First-principles data

Compound	Space group	Case	Method	Remark	Top optical phonon [cm⁻¹]	lab value
NbHfPb₂O₆	P4/mmm, No. 123	-	MACE-MPA-0 (machine-learned potential)	without LO-TO splitting	628	-
Sn₂CGe	P3m1, No. 156	-	MACE-MPA-0 (machine-learned potential)	without LO-TO splitting	493	-
MoSe₂ (molybdenum diselenide)	-	two-dimensional structure, isotropic in-plane strain of +0.5%	Stillinger-Weber (force field)	without LO-TO splitting	404	-
trigonal tellurium	-	(0001)-plane biaxial strain: +0.8%	PBE+D3(BJ)	without LO-TO splitting	128	unstrained Te (P3221): highest zone-centre phonon = 141 cm⁻¹ (Raman at room temperature)
InNaSe₂	R3̄m, No. 166	-	revPBE+D3(BJ)	without LO-TO splitting	217	-
cubic zirconium mononitride	-	(001)-plane biaxial strain: +1%	DFT (PBE)	without LO-TO splitting	484	-
CSi₃	P4̄m2, No. 115	-	PET-OMAD-S (machine-learned potential)	without LO-TO splitting	650	-
ZrTiSn₂O₆	P4/mmm, No. 123	-	SevenNet-l3i5 (machine-learned potential)	without LO-TO splitting	793	-
NaLiC2	Imm2	+3% biaxial strain in the (010) plane	r2SCAN+D3(BJ)	without LO-TO splitting	1920	-
AlBCO	-	sheet	DFT (PBEsol)	without LO-TO splitting	1019	-
cubic PZO	Pm3̄m, No. 221	under an applied pressure of 8 GPa	DFT (PBEsol)	without LO-TO splitting	619	-
Cd₄TeS₃	P4̄3m, No. 215	under uniaxial strain of +2.4% in the [111] direction	PET-MAD-S 1.6+D3(BJ) (machine-learned potential)	without LO-TO splitting	272	-
SnGeO₃	Amm2, No. 38	-	MACE-MPA-0 (machine-learned potential)	without LO-TO splitting	670	-
CoRhFe₂	Cmmm, No. 65	-	MACE-MPA-0 (machine-learned potential)	without LO-TO splitting	272	-
BiPS₄ (bismuth thiophosphate)	I4̄, No. 82	-	DFT-LDA	without LO-TO splitting	528	-
B1 hafnium monocarbide	-	under uniaxial strain of -1% in the [001] direction	MACE-MPA-0 (machine-learned potential)	without LO-TO splitting	415	-
HgAl	P6̄m2, No. 187	-	PET-MAD-S 1.6 (machine-learned potential)	doubtful: it relaxed to a cell whose proportions differ from the given one's by over 8%; without LO-TO splitting	238	-
Al₅P₂As₃	R3m, No. 160	-	PET-MAD-S 1.6 (machine-learned potential)	without LO-TO splitting	459	-
δ′-NbN	P63/mmc	-3% biaxial strain in the (10-10) plane	PET-OMAD-S (machine-learned potential)	without LO-TO splitting	704	-
Ga₄TeSeS₂	P3m1, No. 156	-	PET-MAD-S 1.6+D3(BJ) (machine-learned potential)	without LO-TO splitting	334	-
GeSi₇	Pm, No. 6	uniaxial [001] strain of +2.4%, laterally clamped	Tersoff (force field)	without LO-TO splitting	516	-
cubic Laves phase lanthanum dialuminide	-	under an applied pressure of 3 GPa	PET-OMAD-S (machine-learned potential)	without LO-TO splitting	335	-
AgPtMo₃W₃	Pmmm, No. 47	-	PET-MAD-S 1.6 (machine-learned potential)	without LO-TO splitting	220	-
antiperovskite ZnCo₃N	-	-	PET-OMat-S (machine-learned potential)	without LO-TO splitting	584	-